Computed values

* CdS (P63mc), under an applied pressure of 1 GPa: PBE (remark: without LO-TO splitting) highest zone-center phonon frequency 288 cm⁻¹ [lab value: CdS (F-43m): highest zone-centre phonon = 246 cm⁻¹ (film, 4.1 nm, 100 K, in situ resonant Raman)]
* BaYMn2O5 (P4/nmm): r2SCAN largest spin moment on one atom 4.210 μB [lab value: ordered moment = 3.91 μB (for Mn, powder neutron diffraction)]
* ZrSi (Cmcm): LDA density of states within about 0.4 eV of the Fermi level 0.454 states/eV per atom
* ordered Bi2Se0.75S0.25 (P3m1), +2.4% axial strain along [0001] at fixed cross-section: PBE (remark: doubtful) energy relative to the unstrained cell 2.963 meV/atom
* HfSnS2Se2 (Pm), (100) in-plane biaxial strain of +1.6%: PET-OMAD-S+D3(BJ) (machine-learned potential) volume 23 Å³ per atom
* MgCdZn2O4 (R3m), (0001) in-plane biaxial strain of +0.75%: SevenNet-0 (machine-learned potential) volume 14 Å³ per atom
* NaLiFe2As2 (P4mm): WC density of states within about 0.2 eV of the Fermi level 0.560 states/eV per atom
* ordered Ta0.25Nb0.75Co2 (R3m), (0001) in-plane biaxial strain of +2%: PBE net magnetic moment 0.2 μB per atom
* Sr3Ca3Au2ZnHg (Amm2), (001) in-plane biaxial strain of -1.2%: PBEsol volume 30 Å³ per atom
* Ni2In-type CaH2 (P63/mmc): PBE+D3(BJ) (remark: doubtful: it includes the strain energy of another functional's geometry) energy relative to the Pnma structure 44.33 meV/atom
* CoCu3 (Cmmm), +3% biaxial strain in the (001) plane: PBEsol longest distance from Cu to its first shell of neighbours 2.596 Å, strain normal to the (001) plane -1.704 %
* ordered Sn0.25Ge0.75 (P-3m1), (0001) in-plane biaxial strain of +4.5%: PET-OMAD-S (machine-learned potential) lowest optical phonon at the zone centre (negative if imaginary) 34.53 cm⁻¹